rhombohedral RbIrSe2 (space group R3m) / SevenNet-l3i5 (machine-learned potential) (remark: without LO-TO splitting) / ω_max(Γ): 196 cm⁻¹
cubic ZrPdAuSn (space group F-43m), lattice parameters set to ZrPdCuSn values / HSE12s (remark: without LO-TO splitting) / ω_max(Γ): 181 cm⁻¹
HfZrTiS6 (space group P312) / rVV10 (remark: without LO-TO splitting) / ω_max(Γ): 326 cm⁻¹
tetragonal BaCuAlSi2 (space group I-4m2), +0.8% [001] uniaxial strain / DFT (LDA) (remark: without LO-TO splitting) / ω_max(Γ): 366 cm⁻¹
cubic ScAgPdIn (space group F-43m) / DFT-r2SCAN (remark: without LO-TO splitting) / ω_max(Γ): 205 cm⁻¹
trigonal CsScSe2 (space group P-3m1) / DFT-PBEsol (remark: without LO-TO splitting) / ω_max(Γ): 270 cm⁻¹
rhombohedral KIrSe2 (space group R3m) / DFT-HSE06 (remark: without LO-TO splitting) / ω_max(Γ): 227 cm⁻¹
tetragonal GaVO4 (space group I4_1/a) / HISS (remark: without LO-TO splitting) / ω_max(Γ): 929 cm⁻¹
In3GaAl2As6 (space group Pmm2) / PET-OMAD-S (machine-learned potential) (remark: without LO-TO splitting) / ω_max(Γ): 337 cm⁻¹
SiGe7 (space group P-4m2), -3% uniaxial strain along [110] / PET-OMAD-S (machine-learned potential) (remark: without LO-TO splitting) / ω_max(Γ): 387 cm⁻¹
orthorhombic Sr3PdAs4 (space group Immm), (001) in-plane biaxial strain of +2.4% / DFT-r2SCAN (remark: without LO-TO splitting) / ω_max(Γ): 221 cm⁻¹
cubic NbCo3S4 (space group P-43m) / DFT-r2SCAN (remark: not the ground state; doubtful: the cells may be in different spin or electronic states, so their differences needn't come from the stated change; without LO-TO splitting) / ω_max(Γ): 452 cm⁻¹
monoclinic Na2YSbS4 (space group P2/m) / DFT-PBEsol (remark: without LO-TO splitting) / ω_max(Γ): 272 cm⁻¹
rhombohedral RuAuBi2O6 (space group R3) / SevenNet-l3i5 (machine-learned potential) (remark: without LO-TO splitting) / ω_max(Γ): 492 cm⁻¹
Na3YO3 (space group Pm-3m) / DFT-PBEsol (remark: without LO-TO splitting) / ω_max(Γ): 391 cm⁻¹
chalcopyrite-type ZnSnSb2, (110) in-plane biaxial strain of +1.5% / GAM (remark: without LO-TO splitting) / ω_max(Γ): 164 cm⁻¹
Cu2ZnSnS4 (space group I-4) / DFT-r2SCAN (remark: without LO-TO splitting) / ω_max(Γ): 344 cm⁻¹ [lab value: highest zone-centre phonon = 352 cm⁻¹ (single crystal, polarised Raman scattering)]
MgScZr2 (space group Pmm2) / DFT-PBEsol (remark: without LO-TO splitting) / ω_max(Γ): 238 cm⁻¹
cubic LiTaRuSi (space group F-43m) / PET-OMat-S (machine-learned potential) (remark: without LO-TO splitting) / ω_max(Γ): 459 cm⁻¹
orthorhombic Al6P2As3Sb (space group Pmm2) / DFT-PBEsol (remark: without LO-TO splitting) / ω_max(Γ): 427 cm⁻¹
Cd4SnTe5 (space group R-3m), on the lattice of Pb4SnTe5 / DFT-r2SCAN (remark: without LO-TO splitting) / ω_max(Γ): 110 cm⁻¹
MoSi2-type Ti2Pd (space group I4/mmm), -1.5% biaxial strain in the (110) plane / DFT-r2SCAN (remark: without LO-TO splitting) / ω_max(Γ): 327 cm⁻¹
cubic NbCo2Cu (space group Fm-3m), lattice parameters set to NbCo2Al values / DFT-r2SCAN (remark: without LO-TO splitting) / ω_max(Γ): 226 cm⁻¹
tetragonal Rb2TeO4 (space group I-42m) / r2SCAN+D3(BJ)-ATM (remark: without LO-TO splitting) / ω_max(Γ): 797 cm⁻¹
monoclinic NaVOCl4 (space group C2), lattice parameters set to NaTaOCl4 values / HSE06+D3(BJ) (remark: without LO-TO splitting) / ω_max(Γ): 1002 cm⁻¹
WC-type NbN (space group P-6m2), +3.6% shear strain between [11-20] and [0001] / SOGGA (remark: without LO-TO splitting) / ω_max(Γ): 589 cm⁻¹
tetragonal RbCdAs (space group P4/nmm) / DFT-r2SCAN (remark: without LO-TO splitting) / ω_max(Γ): 170 cm⁻¹
beta-Be3N2 / DFT-PBEsol (remark: without LO-TO splitting) / ω_max(Γ): 1108 cm⁻¹
monoclinic NaSbO2 (space group C2/c) / DFT-PBEsol (remark: without LO-TO splitting) / ω_max(Γ): 580 cm⁻¹
trigonal Ga5AlSb5As (space group P3m1) / DFT-PBEsol (remark: without LO-TO splitting) / ω_max(Γ): 306 cm⁻¹
tetragonal CaPdGa2Si (space group I4mm) / DFT-r2SCAN (remark: without LO-TO splitting) / ω_max(Γ): 337 cm⁻¹
tetragonal Li2BaSnO4 (space group I-42m) / SevenNet-l3i5 (machine-learned potential) (remark: without LO-TO splitting) / ω_max(Γ): 591 cm⁻¹